DFT results

| crystal | space group | case | method | remark | result | measured |
|---|---|---|---|---|---|---|
| anti-CdCl2-type Cs$_2$O | R-3m | biaxial ε$_∥$ = +3%, (0001) plane | DFT-LDA | - | volume 31.6 Å³ per atom | unstrained Cs2O (R-3m): volume 33.10 Å³/atom (diffraction) |
| NbFeBiSrO$_6$ | R3 | - | HSE06 hybrid DFT | - | net spin moment 0.40 Bohr magnetons per atom | - |
| ScGa2AlN4 | Pm | - | PBE0 | - | computed direct gap E$_g$,dir 4.716 eV | - |
| Zn$_4$NbTi | F-43m | - | r2SCAN meta-GGA | - | DOS within ~0.2 eV of E$_F$ 1.012 states/eV per atom | - |
| CuAg$_2$PS$_4$ | Ama2 | - | HSE06 hybrid DFT | - | formation energy per atom -0.30 eV per atom | - |
| MoHf$_2$SiC$_4$ | P3m1 | - | PBEsol+DMFT | - | maximum dynamically screened moment of a d shell in the paramagnetic state 0.184 μB; max. d-shell μ$_{inst}$ 1.749 μB; effective mass enhancement 1.071 | - |
| MoSnPtTe$_6$ | P3m1 | - | HSE06 hybrid DFT | - | computed E$_{gap}$ 0.00 eV | - |
| Pd$_2$Sr$_2$SiGe$_5$ | Amm2 | - | BLYP | doubtful: it includes the strain energy of another functional's geometry | formation energy per atom -0.44 eV per atom | - |
| SnFeAg$_2$S$_4$ | Fmm2 | biaxial ε$_∥$ = +1%, (001) plane | r2SCAN meta-GGA | - | net spin moment 0.00 Bohr magnetons per atom | - |
| InScN$_2$ | P3m1 | [0001] axis strained by -3.6%, remaining dimensions unchanged | WC | - | computed E$_{gap}$ 0.97 eV | - |
| In4GeS3 | I4/mmm | - | MS-PBEl | - | DOS within ~0.2 eV of E$_F$ 0.256 states/eV per atom | - |
| Al$_3$Ir$_7$ | C2/m | - | r2SCAN meta-GGA | - | distance from iridium to the closest atom in its first coordination shell 2.512 Å; maximum first-shell Ir–neighbour separation r$_{max}$ 3.025 Å | - |
| wurtzite-derived Mg2SbN3 | Cmc21 | - | DFT (PBEsol) | - | elastic Debye temperature θ$_D$ 511.1 K | - |
| InAlO2 | Cm | - | r2SCAN meta-GGA | doubtful: it relaxed to a cell whose proportions differ from the given one's by over 8% | volume 17.0 Å³ per atom | - |
| AuCdAlTe3 | Cm | - | r2SCAN meta-GGA | - | polycrystalline shear modulus in the Voigt-Reuss-Hill approximation 17.18 GPa; Young's modulus E in the Hill approximation 46.10 GPa; Poisson's ratio (Voigt–Reuss–Hill average) 0.342; aggregate compressional wave velocity V$_P$ 3.378 km/s; polycrystalline shear wave velocity 1.656 km/s | - |
| In$_2$AuIrLi$_4$ | P-6m2 | - | DFT-LDA | doubtful | DOS within ~0.2 eV of E$_F$ 0.395 states/eV per atom | - |
| Kr | Fm-3m | 2 GPa | HSE06+D3 | - | computed direct gap E$_g$,dir 8.851 eV; optical transition energy (median) 14.24 eV | Kr (solid, Fm-3m) at ambient pressure: band gap 11.6 eV (single crystal) |
| half-Heusler NiMnSb | F-43m | +0.75% biaxial strain in the (001) plane | DFT-LDA | - | DOS within ~0.2 eV of E$_F$ 0.256 states/eV per atom; mean Fermi velocity ⟨v$_F$⟩ 7.794 10⁵ m/s; near-E$_F$ spin polarization 85.89 %; highest spin moment of any atom 3.704 μB; total energy per atom referenced to zero strain 1.071 meV/atom; direction-averaged in-plane stress σ$_{ip}$ (positive for tension) 1.465 GPa | unstrained NiMnSb (F-43m): ordered moment 3.85 μB (for Mn, XMCD sum rules) |
| Mo$_4$W$_3$ | Fmm2 | - | MACE-MPA-0 (machine-learned potential) | - | K$_0$ 336 GPa | - |
| MoSrCO$_2$ | P4/mmm | - | optB88-vdW | doubtful | DOS within ~0.2 eV of E$_F$ 0.480 states/eV per atom | - |
| ilmenite-type SnMgO$_3$ | R-3 | - | PET-MAD-S 1.6 (machine-learned potential) | - | elastic stiffness constant C$_{44}$ 79.43 GPa; Poisson's ratio (Voigt–Reuss–Hill average) 0.269; aggregate compressional wave velocity V$_P$ 6.992 km/s; polycrystalline shear wave velocity 3.931 km/s; elastic Debye temperature θ$_D$ 580.4 K | - |
| Hg$_3$MgS$_2$Se$_2$ | R3m | - | PBEsol+D3(BJ) | - | lowest optical-branch frequency at the BZ center (negative for an imaginary mode) 11.25 1/cm | - |
| Sc$_4$Si$_5$Ge$_3$ | Cm | - | DFT (PBEsol) | - | formation energy per atom -0.62 eV per atom | - |
| Ti$_5$AgCo$_4$ | P4/mmm | - | EAM (force field) | doubtful: it relaxed to a cell whose proportions differ from the given one's by over 8% | volume 14.9 Å³ per atom | - |